DFT results

According to RPBE, ZrCl3 in P63/mcm has a cell length a of 7.725 angstrom and a unit-cell edge length c of 6.130 angstrom. As measured, it has a = 6.383, c = 6.139 Å.
At the r2SCAN+D4 level, hcp Dy shows a cell length a of 3.590 angstrom and a unit-cell edge length c of 5.732 angstrom. In experiments on Dy (P63/mmc), a = 3.591, c = 5.65 Å (hcp (α), 297 K).
At the B3LYP level, BiMnO3 in C2/c shows a cell length a of 9.753 angstrom, a b-axis lattice constant of 5.763 angstrom, a unit-cell edge length c of 10.039 angstrom and a beta of 111.96 °. As measured, BiMnO3 (C2/c) has a = 9.552, b = 5.627, c = 9.878 Å (single crystal, 300 K, single-crystal X-ray diffraction, on the paper's own axes).